* ZrTi2VSi8 (Pmm2): WC (remark: doubtful: it includes the strain energy of another functional's geometry) formation enthalpy -0.58 eV per atom
* L12 Fe3Pt (Pm-3m): MACE-MPA-0 (machine-learned potential) average volume per atom 13.1 A^3/atom; vs experiment: volume 14.49 Å³/atom (diffraction)